Computed values

ordered RuCl0.5Br2.5 (space group Amm2, no. 38), bromine-site sulfur (site 3 of 3), 5% S; PBE+D3(BJ); lattice constant a 5.802 Å; lattice constant b 11.05 Å; lattice constant c 6.299 Å; mean distance from the doped site to its 2 nearest neighbours 2.209 Å; change in volume per atom -0.555 %
B2 MnPd(110) surface, 4.3 Å film; r2SCAN meta-GGA (remark: not the ground state; doubtful); work function 4.29 eV
1T-NiTe2 (space group P-3m1), (11-20) surface, 9.6 Å film; DFT-LDA; work function 4.91 eV; vs expt.: NiTe2 (P-3m1): work function 4.5 eV (single crystal, (0001) face, 300 K, low-energy cutoff in two-photon photoemission)
Ta2NbC3 (space group I4/mmm), N substituting for C (next to 4 Nb and 2 Ta), 1 in 15; DFT (PBE); density of states within about 0.4 eV of the Fermi level 0.336 states/eV per atom
RbTlSnF6(11-20) surface (space group P3m1, no. 156), 12.4 Å film; DFT (PBE); ionization energy 7.81 eV
ordered AlP0.5As0.5 (space group Cm, no. 8), aluminum-site cadmium (site 2 of 6), 1 in 18; rSCAN; theoretical widest gap near the Fermi level 1.510 eV; theoretical gap between filled and empty levels 0.000 eV
SrLa, slab cut parallel to the (11-20) plane, about 12 Å thick, with Ca for the outermost Sr; revPBE; work function 1.57 eV
C54 TiSi2 (space group Fddd, no. 70); SevenNet-0 (machine-learned potential); volume 14.2 Å³/atom; vs expt.: volume 14.14 Å³/atom (diffraction)
VMoN2(10-10) surface (space group P-3m1, no. 164), 7.2 Å film; DFT (PBE) (remark: doubtful: it includes the strain energy of another functional's geometry); surface energy 2.12 J/m2
Sn4S5TeSe2 (space group Cm, no. 8); r2SCAN meta-GGA; mean distance from Se to its 3 nearest neighbours 2.722 Å; mean distance from Te to its 3 nearest neighbours 2.885 Å
TaC (space group Immm, no. 71); DFT (PBEsol); density of states within about 0.4 eV of the Fermi level 0.311 states/eV per atom; Drude plasma energy (mean over directions) 8.315 eV; resistivity times mean free path, ρλ (mean over directions) 6.912 10⁻¹⁶ Ω m²; vs expt.: TaC (Fm-3m): plasma energy 7.9 eV (fit to optical phase data)
M'-YTaO4 (space group P2/c, no. 13), neutral yttrium vacancy, 24-atom cell, from the pure elements; PET-OMat-S (machine-learned potential); formation energy 14.13 eV